Computed values

* normal spinel MgGa₂O₄: HSE06@PBE computed band gap 5.00 eV
* CoTe₂, free-standing 2D crystal, +1% biaxial strain in its plane: AM05 density of states within about 0.2 eV of the Fermi level 0.786 states/eV per atom, energy relative to the unstrained cell 1.873 meV/atom, mean in-plane stress, positive in tension 0.722 N/m
* ScBiIn2O6 in P-3m1: MACE-MPA-0 (machine-learned potential) lowest optical phonon at the zone centre (negative if imaginary) -70.26 cm⁻¹
* LaCo₃B₄O₁₂ in R32, #155, +3% biaxial strain in the (0001) plane: SevenNet-l3i5 (machine-learned potential) volume 10.6 Å³ per atom
* Tl₃Cu₅O₄ in C2, #5: PBE0 computed band gap 2.00 eV
* ZrTi₂VSi₄ in Pmm2, #25, at 8 GPa: DFT-PBEsol volume 14.2 Å³ per atom
* MgGeN2 in P3m1, +1.5% uniaxial strain along [0001]: DFT-r2SCAN computed smallest direct gap 0.594 eV; vs experiment: MgGeN2 (Pna21): band gap = 4.28 eV (film, optical transmittance)
* NaCoMnO₄ in Pmmn, #59: PBE+U lattice constant a 5.728 Å, lattice constant b 11.46 Å, lattice constant c 4.923 Å
* ordered Cd₀.₇₅Zn₀.₂₅S in P3m1, #156: rev-vdW-DF2 (remark: without LO-TO splitting) highest zone-center phonon 315 cm⁻¹
* SrFeO2 in P4/mmm: CHGNet 0.3.0 (machine-learned potential) elastic constant C44 26.26 GPa, Poisson's ratio (Hill average) 0.284, longitudinal speed of sound in a polycrystal 5.094 km/s, transverse speed of sound in a polycrystal 2.796 km/s, elastic Debye temperature 381.4 K
* Ca₂Mg₂HfScGe₄ in Amm2, #38, +1.6% biaxial strain in the (001) plane: DFT-r2SCAN computed band gap 0.00 eV
* Na₅LiF₆ in C2/m, #12, -1.5% uniaxial strain along [100]: DFT-PBE volume 12.1 Å³ per atom
* AuCuCd2Si2 in F222: vdW-DF density of states within about 0.2 eV of the Fermi level 0.381 states/eV per atom
* ZnWO₄ in P2/c, #13, -1.5% uniaxial strain along [100]: DFT-PBEsol lowest optical phonon at the zone centre (negative if imaginary) 91.79 cm⁻¹, mean electronic relative permittivity 5.491, long-wavelength refractive index (mean over directions) 2.343; vs experiment: unstrained ZnWO4 (P2/c): refractive index = 2.2
* KScSTe in Pmm2: DFT-PBEsol computed smallest direct gap 1.529 eV
* BiSbS₂I₂ in Pmn2₁, #31, +1.5% uniaxial strain along [100]: HSE06+D3(BJ) computed smallest direct gap 2.349 eV
* MgScAlO₄ in R3m, #160, -1.6% uniaxial strain along [11-20]: LAK computed smallest direct gap 5.412 eV
* ordered GaSb₀.₅As₀.₅ in P4̄m2, #115, +2.25% shear strain between [100] and [001]: DFT-PBEsol (remark: doubtful: the gap is so narrow that the bands may be crossed or inverted) computed band gap 0.13 eV; vs experiment: unstrained GaSb0.5As0.5 (alloy, F-43m): band gap = 0.81 eV
* Sc₃LuN in Pm3̄m, #221, on the lattice of Sc3InN: DFT-PBEsol lowest optical phonon at the zone centre (negative if imaginary) 151.2 cm⁻¹
* TiIrPd₂Si₄ in Pm, #6, -2% biaxial strain in the (001) plane: DFT-PBEsol lattice constant a 5.084 Å, lattice constant b 3.795 Å, lattice constant c 6.301 Å, density 8.458 g/cm³, mean distance to the nearest neighbour 2.440 Å, shortest distance from Ti to its first shell of neighbours 2.465 Å
* LaPbAlHfO6 in F-43m: MACE-MPA-0 (machine-learned potential) lowest optical phonon at the zone centre (negative if imaginary) -174.6 cm⁻¹
* BaFe₂S₄ in I4/m, #87, -1% uniaxial strain along [001]: MACE-MPA-0 (machine-learned potential) energy relative to the unstrained cell 0.655 meV/atom, uniaxial stress, positive in tension -1.041 GPa
* Hf₃Zr₄In in Pmm2, #25: MACE-MPA-0 (machine-learned potential) bulk modulus 98 GPa
* RuO₂ in Fm3̄m, #225, at 3 GPa: PET-OMAD-S (machine-learned potential) enthalpy relative to the rutile structure 177.6 meV/atom
* Hf₅SiN₈ in F4̄3m, #216: DFT-r2SCAN electron effective mass 0.31 electron masses
* HfPtS4 in P2/m: MS2 (remark: doubtful: it includes the strain energy of another functional's geometry) formation energy -0.92 eV per atom
* Sc3AlN4 in C2/m: DFT-PBEsol volume 10.5 Å³ per atom
* Zn₆S₅Se in P3m1, #156, -1% biaxial strain in the (0001) plane: SevenNet-l3i5 (machine-learned potential) energy relative to the unstrained cell 1.768 meV/atom, mean in-plane stress, positive in tension -1.379 GPa
* ordered MoSSe₀.₂₅Te₀.₇₅ in P3m1, #156, +4.5% shear strain between [11-20] and [1-100]: PBE+D3(BJ) computed band gap 0.00 eV
* Nb₃ZrO₈ in I4̄2m, #121, -1.5% biaxial strain in the (110) plane: DFT-PBEsol strain normal to the (110) plane -0.209 %
* HgFeAl₄Se₈ in F4̄3m, #216: MACE-MPA-0 (machine-learned potential) longitudinal speed of sound in a polycrystal 4.234 km/s, transverse speed of sound in a polycrystal 2.056 km/s, elastic Debye temperature 243.3 K
* RhCo₂ in P3̄m1, #164, +2% biaxial strain in the (0001) plane: DFT-PBE density of states within about 0.2 eV of the Fermi level 1.144 states/eV per atom, spin polarisation near the Fermi level -7.49 %, largest spin moment on one atom 1.690 μB